Computed values

compound	space group	method	remark	result	experiment
rhombohedral Sb2Te3	R-3m, No. 166	RPBE	it relaxed far from the starting structure; of the electrons alone, at long wavelengths	refractive index 4.41; birefringence 3.13	refractive index = 9 (trigonal)
zincblende AlAs	-	revPBE	-	volume 24 Å³ per atom	volume = 22.67 Å³/atom (diffraction)